Computed values

According to DFT (PBEsol), YZrTaO₆ (#102) has an elastic Debye temperature of 515.8 K. According to DFT-LDA, HfWS₂Te₂ (#187) (remark: without LO-TO splitting) has a top optical phonon of 369 cm⁻¹. At the hybrid DFT (HSE06) level, BeCdO2 (Pmn21) shows a volume of 10.3 Å³ per atom. According to DFT (PBEsol), GaAl₂B₂N₅ (#160) ((0001)-plane biaxial strain: -1.5%) has a lowest optical phonon at the zone centre (negative if imaginary) of 112.7 cm⁻¹, a mean lattice thermal conductivity at 300 K of 18.74 W/(m K), a lattice thermal conductivity across the c axis at 300 K of 20.23 W/(m K) and a mean lattice thermal conductivity at 300 K with a single isotope of each element of 19.00 W/(m K). According to HSE06+D3(BJ), Y₂GeBr₂ (#166) has a mean electron mass of 0.33 electron masses. According to DFT (r2SCAN), BiSbTi₄O₁₁ (#8) (remark: doubtful) has a hole mass (harmonic mean over directions) of 2.156 m_e. According to PET-MAD-S 1.6+D3(BJ) (machine-learned potential), ordered In₀.₂Ga₀.₈P (#160) has an energy of formation of -0.46 eV per atom. At the DFT (r2SCAN) level, powellite (CaMoO₄) (+2% [001] uniaxial strain) shows a volume of 13.1 Å³ per atom. When unstrained CaMoO4 (I41/a) is measured, the volume is 12.99 Å³/atom (298 K, diffraction). According to optPBE-vdW, PbLaS₂F (#129) has a volume of 24.8 Å³ per atom. At the DFT (r2SCAN) level, MgCdHg₄Te₆ (#156) ((0001)-plane biaxial strain: +1%) shows a strain normal to the (0001) plane of -0.764 %. At the MS1 level, RaAl₂Br₆ (#146) (at the lattice parameters of RaGa₂Br₆) shows a computed band gap of 3.98 eV. At the mBEEF level, MgNb₂Ni₃ (#123) (at the lattice parameters of MgNb₂Ir₃) shows a computed band gap of 0.00 eV.